cubic SrRuO3 (space group Pm-3m) by PBEsol => density of states within about 0.4 eV of the Fermi level 0.621 states/eV per atom, spin polarisation near the Fermi level 2.76 %, largest spin moment on one atom 0.822 μB; vs measured: SrRuO3 (Pnma): ordered moment = 1.4 μB (for Ru, at a low temperature, by neutron diffraction, on a powder)
Zr6ON (space group P312, No. 149) by r2SCAN => density of states within about 0.4 eV of the Fermi level 0.621 states/eV per atom, energy of mixing from Zr3O and Zr3N in the P-31c structure -2.909 meV/atom
W2NCl8 (space group P-1, No. 2), substitutional C on the N site, substitution level 1/4 by HSE06 => density of states within about 0.4 eV of the Fermi level 0.232 states/eV per atom
Hf3C2Sb (space group P6_3/mmc, No. 194), neutral missing Hf atom (3-fold site), 48-atom host supercell by optB88-vdW => density of states within about 0.4 eV of the Fermi level 0.335 states/eV per atom
Nb4WAl (space group C2/m) by HSE12s => density of states within about 0.4 eV of the Fermi level 0.755 states/eV per atom
ZnPbTi4N2 (space group P-6m2), neutral N vacancy, 32-atom cell by HSE06 => density of states within about 0.4 eV of the Fermi level 0.464 states/eV per atom
Mo2RuNi (space group P4/mmm, No. 123), substitutional Mn on the Ni site, substitution level 1/8 by r2SCAN+rVV10 => density of states within about 0.4 eV of the Fermi level 0.678 states/eV per atom, spin polarisation near the Fermi level -7.33 %, net spin moment of the cell 3.279 μB, largest spin moment on one atom 3.225 μB
Ni5Ge2 (space group Cccm, No. 66), neutral Ni-on-Ge antisite defect, 28-atom host supercell by r2SCAN => density of states within about 0.4 eV of the Fermi level 0.890 states/eV per atom
HfTa2MoC4 (space group I-4m2, No. 119) by HSE06 => density of states within about 0.4 eV of the Fermi level 0.310 states/eV per atom
ScCu5Ga7 (space group Cm, No. 8) by r2SCAN => density of states within about 0.4 eV of the Fermi level 0.246 states/eV per atom
LaAuSi (space group P6_3mc, No. 186), neutral missing La atom, 24-atom host supercell by HLE17 => density of states within about 0.4 eV of the Fermi level 0.668 states/eV per atom
MgScPt (space group P31m, No. 157), substitutional In on the Mg site, substitution level 1/9 by r2SCAN+SOC => density of states within about 0.4 eV of the Fermi level 0.670 states/eV per atom